DFT results

[DFT-r2SCAN] InGa4AlN6 (P3m1, no. 156): V/N = 11.9 Å³ per atom
[DFT-PBE] yavapaiite-type BaMoP2O8, +1.6% biaxial strain in the (001) plane (remark: doubtful): N(E) within ~0.4 eV of EF = 0.226 states/eV per atom, spin polarisation in the vicinity of the Fermi level = 99.59 %
[MACE-MPA-0 (machine-learned potential)] orthorhombic tridymite (SiO2) (C222_1, no. 20), +1.5% biaxial strain in the (001) plane: V/N = 16.3 Å³ per atom [experimental value: unstrained SiO2 (C2221): volume 15.08 Å³/atom (diffraction)]
[DFT-PBEsol] HfCo2 (Fd-3m, no. 227): length of lattice vector a = 6.774 Å, mass density = 12.67 g/cm³, ⟨dNN⟩ = 2.533 Å [experimental value: a = 6.898 Å (diffraction)]
[PET-OMat-S (machine-learned potential)] Sb2GaP2As (Cm, no. 8): V/N = 29.2 Å³ per atom
[DFT-PBE] TiVCu3Cd3 (P4mm, no. 99), on the lattice of TiVCu3In3: total magnetic moment per atom = 0.11 μB/atom
[DFT-PBE] SrGeO3 (R32, no. 155): CBM effective mass = 0.35 m_0
[LAK] Re2N (P6_3/mmc, no. 194): N(E) within ~0.2 eV of EF = 0.334 states/eV per atom
[DFT-PBE] Sc2BC2 (I4/mmm, no. 139): length of lattice vector a = 3.340 Å, length of lattice vector c = 10.69 Å, mass density = 3.475 g/cm³, ⟨dNN⟩ = 1.783 Å [experimental value: a = 3.326, c = 10.674 Å (diffraction)]
[DFT (LDA)] LiNbO2 (P6_3/mmc, no. 194), at 3 GPa: harmonic mean of the directional hole effective masses = 0.596 m_0
[DFT-PBE] MgBe2P2 (P-3m1): εs = 17.6
[DFT-PBE] MnNi2Ge2 (Cmcm, no. 63), +5.4% shear strain between [010] and [100]: N(E) within ~0.2 eV of EF = 0.447 states/eV per atom, spin polarisation in the vicinity of the Fermi level = 3.56 %, highest spin moment of any atom = 3.465 Bohr magnetons, E_strained − E_unstrained = 6.266 meV/atom, shearing stress = 2.636 GPa
[GFN1-xTB (tight binding)] Co4GeSi3 (R3), +0.5% uniaxial strain along [0001] (remark: without LO-TO splitting): highest phonon wavenumber at q = 0 (without LO–TO splitting) = 411 cm^-1
[DFT-PBE] Zn3GeO4 (R3m, no. 160): theoretical minimum direct band gap = 0.756 eV
[DFT (LDA)] ZrTi4V2N7 (R3m, no. 160): N(E) within ~0.4 eV of EF = 0.536 states/eV per atom
[PET-MAD-S 1.6 (machine-learned potential)] Ba4AlSn3 (Pmm2, no. 25): Voigt–Reuss–Hill shear modulus = 16.50 GPa, Young's modulus (Voigt–Reuss–Hill average) = 41.41 GPa, Voigt-Reuss-Hill Poisson ratio ν_VRH = 0.255, polycrystalline P-wave velocity = 3.187 km/s, shear sound speed (polycrystalline) = 1.829 km/s, θD from elastic constants = 178.0 K
[DFT-PBEsol] ordered Ba0.5Sr0.5Hf0.5Ti0.5O3 (P4_2/mmc, no. 131): V/N = 13.1 Å³ per atom
[PET-OMat-S (machine-learned potential)] Cu3Ni (Pm-3m): Voigt–Reuss–Hill shear modulus = 58.62 GPa, Young's modulus (Voigt–Reuss–Hill average) = 156.4 GPa, elastic stiffness c11 = 196.6 GPa, elastic stiffness c12 = 137.6 GPa, elastic stiffness c44 = 92.56 GPa, Voigt-Reuss-Hill Poisson ratio ν_VRH = 0.334
[DFT (LDA)] HfTaNb2N4 (Pmm2), -1.5% biaxial strain in the (001) plane: length of lattice vector a = 2.930 Å, b-axis length = 5.383 Å, length of lattice vector c = 5.210 Å, mass density = 12.15 g/cm³, ⟨dNN⟩ = 2.165 Å, shortest Nb–neighbor distance in the first coordination shell = 2.168 Å
[DFT-r2SCAN] BaAl4 (I4/mmm): N(E) within ~0.2 eV of EF = 0.243 states/eV per atom
[DFT-PBEsol] InGaAlSb3 (Cm, no. 8), started as Cm (form 1): V/N = 30.7 Å³ per atom
[DFT-r2SCAN] Cs6OCl4 (R-3c, no. 167), +1% uniaxial strain along [0001] (remark: doubtful): harmonic mean of the directional hole effective masses = 6.664 m_0
[MACE-MPA-0 (machine-learned potential)] Nb2MoSi6 (C222, no. 21), -2.25% biaxial strain in the (001) plane, other dimensions held: E_strained − E_unstrained = 23.60 meV/atom, avg. in-plane stress (+ = tension) = -12.69 GPa
[PBE+D3(BJ)] Sb2Te3 (R-3m, no. 166), at 4 GPa: length of lattice vector a = 4.171 Å, length of lattice vector c = 29.03 Å, mass density = 7.132 g/cm³, ⟨dNN⟩ = 2.989 Å, shortest Sb–neighbor distance in the first coordination shell = 2.964 Å, longest Sb bond length in the first coordination shell = 3.087 Å [experimental value: Sb2Te3 (R-3m) at ambient pressure: a = 4.25 Å (hexagonal cell), density 6.44 g/cm³ (298 K)]